Computed values

In the lab, BaFe2As2 (I4/mmm) shows a volume of 20.43 Å³/atom (293 K, diffraction). Within r²SCAN, BaFe$_2$As$_2$ (Ba122) [I4/mmm, No. 139] is found to have a cell volume per atom of 21.5 A^3/atom.

When KNb3O8 (Cmcm) is measured, the volume is 14.91 Å³/atom (diffraction). KNb$_3$O$_8$ (potassium triniobate) [P2$_1$/c, No. 14] was studied in r²SCAN, where its cell volume per atom equals 13.3 A^3/atom.

Within r2SCAN+rVV10, InSnS$_3$ [P$\bar{3}$1m, No. 162] is found to have a cell volume per atom of 24.6 A^3/atom.

Ba6Cd2Zn [Fmmm] was studied in r²SCAN, where its cell volume per atom equals 46.2 A^3/atom.

K2AgIrCl6 [P-3m1] was studied in r2SCAN+rVV10, where its cell volume per atom equals 26.6 A^3/atom.

Within r²SCAN, SrCdIn$_4$ [Cmcm, No. 63] is found to have a cell volume per atom of 27.4 A^3/atom.

As measured, Tl2O3 (Ia-3) has a volume of 14.62 Å³/atom (diffraction). Within r²SCAN, corundum-type thallium(III) oxide is found to have a cell volume per atom of 14.4 A^3/atom.

HgGa4As4S [R3m] was studied in r2SCAN+rVV10, where its cell volume per atom equals 23.0 A^3/atom.